Mg2CdWSe6 (Imm2) by optB88-vdW (remark: doubtful: it includes the strain energy of another functional's geometry) => formation energy -0.44 eV/atom
ScAlO3 (R3c) by DFT-PBEsol => formation energy -3.32 eV/atom
InGaS2 (P63mc) by r2SCAN+rVV10 => formation energy -0.76 eV/atom
In2SeS (R3m) by PET-OMAD-S+D3(BJ) (machine-learned potential) => formation energy -0.50 eV/atom
MgSe (P6_3mc) by DFT (LDA) => formation energy -1.27 eV/atom; vs experimental value: MgSe (Fm-3m): formation enthalpy = -293 kJ/mol, or -1.52 eV/atom (powder, tabulated experimental enthalpy)
Ru4GeSi3 (R3) by revPBE => formation energy -0.50 eV/atom
Heusler Rh2CuSn (Fm-3m) by DFT-PBE => formation energy -0.33 eV/atom
Ba2ZrSnO6 (P4/mmm) by revTPSS (remark: doubtful: it includes the strain energy of another functional's geometry) => formation energy -2.81 eV/atom